Calculated properties

Crystal; Symmetry; Theory; Volume per atom [Å³ per atom]; measured
YTaN2; P63/mmc; r2SCAN+SOC; 12.0; -
Mo8NbW; P-1; PBEsol; 15.6; -
SnAg2Ca; Fm-3m; r2SCAN; 21.5; -
MgIn2Se4; Fd-3m; PET-OMat-S (machine-learned potential); 26.9; -
Al4Ni; R-3m; AM05; 14.5; -
Ta2MoSi; Ama2; r2SCAN; 15.8; -
Ag2GeS3; Cc; PBEsol; 21.5; Ag2GeS3 (Cmc21): volume 22.06 Å³/atom (diffraction)
distrontium germanide; Fm-3m; PET-OMat-S (machine-learned potential); 37.8; Sr2Ge (Pnma): volume 33.67 Å³/atom (diffraction)